optB88-vdW run on Mg3Sc3Cu2 [P-62m] finished: volume = 20.0 Å³/atom
DFT-PBEsol run on Ta4Ni3 [P6/mmm] finished: volume = 14.3 Å³/atom
r²SCAN+D3(BJ)-ATM run on Ti3Te2 [I4/mmm, no. 139] finished: volume = 21.8 Å³/atom
OFR2 run on SrO2 [Cmcm, no. 63], +1% (001) biaxial strain finished: volume = 17.4 Å³/atom [experimental value: unstrained SrO2 (I4/mmm): volume = 13.76 Å³/atom (diffraction)]
PBEsol0+SOC run on SnAl4Sb2Te [I-42m, no. 121] finished: volume = 29.1 Å³/atom
DFT (LDA) run on Zn3Cd2S2Se3 [Imm2, no. 44], uniaxial strain ε = -0.75% along [010] finished: volume = 22.6 Å³/atom
MACE-MPA-0 (machine-learned potential) run on ordered Cd0.75Zn0.25O [I4/mmm, no. 139] finished: volume = 12.8 Å³/atom
DFT-PBEsol run on Nb2B [R-3m, no. 166] finished: volume = 13.9 Å³/atom
DFT-HSE06 run on ZnPt2In [Cmcm] finished: volume = 16.0 Å³/atom
DFT-PBEsol run on cubic AlP, -1.6% (111) biaxial strain finished: volume = 20.0 Å³/atom
DFT-r2SCAN run on rock salt SrO [Fm-3m, no. 225] finished: volume = 17.2 Å³/atom [experimental value: volume = 17.18 Å³/atom (diffraction)]
DFT-HSE06 run on Pb2ZrTaO6 [R3m] finished: volume = 13.8 Å³/atom